| crystal | symmetry | experiment | functional | remark | result |
|---|---|---|---|---|---|
| ZnSc2Ga2O7 | R3m | - | TASK | - | theoretical offset of the lowest direct gap above the band gap from the TASK meta-GGA 0.00 eV |
| GaSb (ε = +1.4%) | - | - | golden rule with model ε(q) on k·p from HSE with spin-orbit coupling, exact exchange interpolated by composition | - | log10 of the direct hhe Auger coefficient -28.93 cm⁶/s |
| rhombohedral ordered Sr1.5Ca1.5B2O6 | R32 | - | r2SCAN | - | mean atomic volume 13 Å^3/atom |
| rhombohedral Ni3B12S8 | R-3m | - | r2SCAN | - | mean atomic volume 12 Å^3/atom |
| orthorhombic CuAuI2 | Cmme | - | r2SCAN+rVV10 | - | heat of formation -0.1 eV per atom |
| monoclinic Sr2SiS4 | P2_1/m | - | r2SCAN | - | heat of formation -1.8 eV per atom |
| As in Si(001) (strain +3%, Δμ_Sb = −0.03 eV) | - | - | r2SCAN | - | surface energy (E_surf) 0.305 J/m^2; mean surface stress τ 0.182 N/m; distance from a phase boundary 1.1 eV; seg. energy -0.457 eV |
| orthorhombic HoPt | Pnma | - | r2SCAN | - | mean atomic volume 22 Å^3/atom |
| hexagonal NiP | P6_3/mmc | - | r2SCAN | - | heat of formation -0.4 eV per atom |
| Ba4O3Cl2 | P-3m1 | - | r2SCAN | - | mean atomic volume 28 Å^3/atom |
| Σ5(310) GB in Mo with two B solutes | - | - | PBE | - | grain boundary energy -2.02 J/m^2; work of separation 5.44 J/m^2; ΔE_seg of the most weakly bound solute -3.76 eV; eGB 0.479 Å |
| monoclinic ZrSeS (10-1) | C2/m | - | r2SCAN+rVV10 | - | ionization potential 6.1 eV |
| orthorhombic TlCaI3 | Pnma | - | r2SCAN+rVV10 | - | mean atomic volume 39 Å^3/atom |
| orthorhombic BaCdO2 | Pnma | volume 16.86 Å³/atom (diffraction) | r2SCAN | - | mean atomic volume 17 Å^3/atom |
| orthorhombic SrTh3Ni4 | Pmmn | - | r2SCAN+rVV10 | - | largest atomic magnetic moment 0.06 Bohr magnetons; Js 0.01 T; unsigned degree of spin polarisation at EF 1 %; energy of the lowest non-ferromagnetic order relative to the ferromagnetic state 1 meV per magnetic atom |
| silicon-doped AlSb with a dopant concentration of 10^18.65 cm⁻³, grown at 900 °C and anion share 0.5 | - | - | r2SCAN | - | log10 hole carrier concentration (cm-3) 18.65; acceptor level above the valence band maximum 0.0297 eV; dopant supersaturation -0.302 eV |
| LiTm2AsS2 | P63/mmc | - | HSE06 | 4f moments left out | total magnetic moment per atom 0.0 μB/atom |
| CN\|Si5\|F at +1% strain with 18×10¹² electrons per cm² | - | - | LDA (charged gate) | - | band gap change due to the Stark effect -111 meV; capacitive effective thickness 1.78 nm |
| gamma-Cu9Al4 | - | - | r2SCAN | - | total magnetic moment per atom 0.0 μB/atom |
| trigonal ScGaTeO6 | P312 | - | r2SCAN | - | theoretical minimum direct band gap 3.99 eV |
| cubic CaNi2Ga | Fm-3m | - | r2SCAN | - | largest atomic magnetic moment 0.46 Bohr magnetons; Js 0.16 T; unsigned degree of spin polarisation at EF 34 %; energy of the lowest non-ferromagnetic order relative to the ferromagnetic state 3 meV per magnetic atom |
| Pd6As2Te | P-62m | - | PBEsol | - | total magnetic moment per atom 0.0 μB/atom |
| monoclinic TiP2O7 | P2_1 | - | HSE06 | - | theoretical minimum direct band gap 4.82 eV |
| tetragonal YScNi | P4/mbm | - | r2SCAN | the magnetic order is undecided | total magnetic moment per atom 0.3 μB/atom |